First-principles data

Within HSE06, the (100) surface plane of Ga1 La3 Zn2 (#65) (10.5 Å thick) is found to have a computed energy band gap of 0.00 eV.
Within HSEsol, a neutral Mo-on-Ni antisite (site 2 of 2) in MoPtNi2 (Pnma) (32-atom cell) is found to have a density of states within about 0.4 eV of the Fermi energy of 0.492 states/eV per atom.
Within MS-PBEl, a neutral vacancy on the Cl sublattice (V_Cl) in laurionite-type BaHOCl (32-site supercell) is found to have a net μ_spin per cell of 0.999 Bohr magnetons and a largest atomic spin magnetic moment of 0.024 Bohr magnetons.
Within LDA, the (11-20) surface plane of As1 O6 Pb1 V1 (#149) (7.5 Å thick) is found to have a computed lowest direct band-gap energy E_dir of 1.867 eV.
Within rVV10, a sheet of Sn3Se3S (P21/m) (1 layer) is found to have a ΔE_f of -0.30 eV/atom.
A neutral Sc-on-In antisite defect (Sc_In) in In2 Sc1 Zr9 (#123) (pure-element reservoirs, 24-atom supercell) was studied in PBEsol, where its ΔE_f equals 1.42 eV.
In the lab, undoped Ca2Sb2O7 (Imma) shows a band gap of 3.6 eV (powder). A neutral vacancy on the Ca sublattice (V_Ca) in pyrochlore calcium pyroantimonate (44-site supercell) was studied in DD-r2SCANH, where its computed maximum bandgap in the neighbourhood of the Fermi energy equals 3.320 eV, its computed energy separation between the highest filled and lowest empty states equals 3.320 eV, its net μ_spin per cell equals 2 Bohr magnetons and its largest atomic spin magnetic moment equals 0.899 Bohr magnetons.
Within HSE06, Pt1 Se10 Sn4 (#164) is found to have a computed maximum bandgap in the neighbourhood of the Fermi energy of 0.483 eV and a computed energy separation between the highest filled and lowest empty states of 0.483 eV.
The (100) surface plane of Ga4 Sr3 (#71) (6.4 Å thick) was studied in HSE06, where its density of states within about 0.2 eV of the Fermi energy equals 0.510 states/eV per atom.
Within SG4, a Sb atom occupying a Si lattice site (Sb_Si) (site 1 of 2) in Hf5 Si4 (#92) (1 in every 16 substituted) (remark: doubtful: it includes the strain energy of another functional's geometry) is found to have an energy of substitution of 1.24 eV.
Within r2SCAN+D3(BJ), a 2D sheet of nickel diselenide (#164) (5L) is found to have an avg. NN distance r_NN of 2.377 angstrom, an out-of-plane distance between the outermost atoms of 22.39 angstrom and an average interlayer spacing of 4.981 angstrom.
Ge5 Sn3 (#42) was studied in PBEsol, where its density of states within about 0.4 eV of the Fermi energy equals 0.100 states/eV per atom.
A neutral vacancy on the Zn sublattice (V_Zn) (site 3 of 3) in Ag1 Al3 Y2 Zn4 (#115) (pure-element reservoirs, 30-atom supercell) was studied in r2SCAN (remark: doubtful), where its ΔE_f equals 1.09 eV.
Within HSE06, a Zn atom occupying a Mg lattice site (Zn_Mg) in Hg2 Mg1 Te3 (#44) (1 in every 5 substituted) (remark: doubtful: it includes the strain energy of another functional's geometry) is found to have an energy of substitution of 0.85 eV.
A neutral vacancy on the Al sublattice (V_Al) in Al1 As2 Na3 (#72) (48-site supercell) was studied in HISS (remark: doubtful), where its computed maximum bandgap in the neighbourhood of the Fermi energy equals 0.630 eV and its computed energy separation between the highest filled and lowest empty states equals 0.630 eV.
Within HSE06, the (110) surface plane of In2 Sc3 Te6 (#12) (17.8 Å thick) is found to have a workfunction of 4.80 eV.
A Mn atom occupying a Co lattice site (Mn_Co) (site 1 of 3) in Co5 Ni3 (#65) (1 in every 20 substituted) was studied in r2SCAN, where its energy of substitution equals -0.10 eV.
A neutral vacancy on the Bi sublattice (V_Bi) in Bi1 Mo1 Ti2 (#123) (32-site supercell) was studied in TM, where its density of states within about 0.4 eV of the Fermi energy equals 0.718 states/eV per atom.
Within HSE06+D3(BJ), a Bi atom occupying a Se lattice site (Bi_Se) (site 3 of 5) in Mo3 Nb1 S3 Se5 (#8) (1 in every 10 substituted) is found to have a density of states within about 0.4 eV of the Fermi energy of 0.292 states/eV per atom.
Experiment gives LaSb (Fm-3m) a formation enthalpy of -1.353 eV/atom (300 K, direct-reaction isoperibol calorimetry). lanthanum monoantimonide (#123) was studied in optB86b-vdW, where its ΔE_f equals -1.10 eV/atom.
Within r2SCAN, Ga1 In1 S2 (#15) is found to have a cell parameter a of 9.923 angstrom, a lattice constant b of 8.234 angstrom, a c lattice constant of 5.992 angstrom, a mass per unit volume of 4.153 g/cm^3, an avg. NN distance r_NN of 2.450 angstrom and an angle between the a and c axes of the conventional cell of 125.7 degrees.
The (110) surface of Y3Au4Ga2 (C2/m) (8.2 Å film) was studied in r2SCAN, where its surface formation energy equals 1.40 J m-2.
Within r2SCAN, CsNa5Bi2 (P3m1) (remark: doubtful: it includes the strain energy of another functional's geometry) is found to have a ΔE_f of -0.48 eV/atom.
The (100) surface plane of stannite Ag2CdGeSe4 (11.7 Å thick) was studied in HSE06, where its computed energy band gap equals 1.55 eV.